DFT results

Calculations on PbTe3 (#123) with r2SCAN+rVV10 yield a formation enthalpy of -0.18 eV per atom.
Calculations on PuTa2Ru3 (#164) with r2SCAN yield a formation enthalpy of -0.24 eV per atom.
With r2SCAN, we obtain for Hf3Co8Ga (#166) a formation enthalpy of -0.24 eV per atom.
With r2SCAN, we obtain for NiPtAl2 (P4/mmm) a formation enthalpy of -0.83 eV per atom.
Calculations on PdCd8Zn7Sn16Sb32 (#81) with r2SCAN+rVV10 yield a formation enthalpy of -0.06 eV per atom.
Calculations on Ag7In(P2O7)4 (#5) with r2SCAN yield a formation enthalpy of -1.67 eV per atom.
With r2SCAN, we obtain for ScCd2 (#63) a formation enthalpy of -0.21 eV per atom.
With r2SCAN, we obtain for NaNb8O14 (Pbam) a formation enthalpy of -2.64 eV per atom.
Calculations on strontium yttrium oxide (#62) with r2SCAN+rVV10 yield a formation enthalpy of -3.69 eV per atom.
Calculations on Li2CdTiO4 (#121) with HSE06 yield a formation enthalpy of -2.29 eV per atom.
With r2SCAN+rVV10, we obtain for Y5SnSe4 (#87) a formation enthalpy of -1.84 eV per atom.
With r2SCAN, we obtain for Ca7MgZr12O32 (#8) (non-spin-polarized) a formation enthalpy of -3.53 eV per atom.
With r2SCAN, we obtain for Mn3CoSi4 (#146) a formation enthalpy of -0.34 eV per atom.
Calculations on SrPbGeO4 (#19) with r2SCAN yield a formation enthalpy of -2.17 eV per atom.
Calculations on BaOsGa3 (#221) with r2SCAN yield a formation enthalpy of -0.47 eV per atom.
Calculations on SrZn2N2 (P-3m1) with r2SCAN yield a formation enthalpy of -0.43 eV per atom.
With r2SCAN, we obtain for Ca2NiIr3 (R-3m) a formation enthalpy of -0.48 eV per atom.
With r2SCAN, we obtain for Co2MnSn (#225) a formation enthalpy of -0.13 eV per atom. In the lab, Co2MnSn (Fm-3m) shows a formation enthalpy of -62.5 kJ/mol (give or take 0.029, at 298 K, by direct synthesis calorimetry).
Calculations on KLaSe2 (#166) with r2SCAN yield a formation enthalpy of -2.11 eV per atom.
Calculations on Ta12CTe48 (#75) (non-spin-polarized) with r2SCAN+rVV10 yield a formation enthalpy of -0.23 eV per atom.
With r2SCAN+U, we obtain for MgMnGeO4 (#62) a formation enthalpy of -2.33 eV per atom.
Calculations on CuGa5Se8 (P-42m) with r2SCAN yield a formation enthalpy of -0.67 eV per atom.
With PBEsol, we obtain for L21 Ni2ZrGa a formation enthalpy of -0.57 eV per atom.
With r2SCAN, we obtain for Nb4InC3 (P63/mmc) a formation enthalpy of -0.63 eV per atom.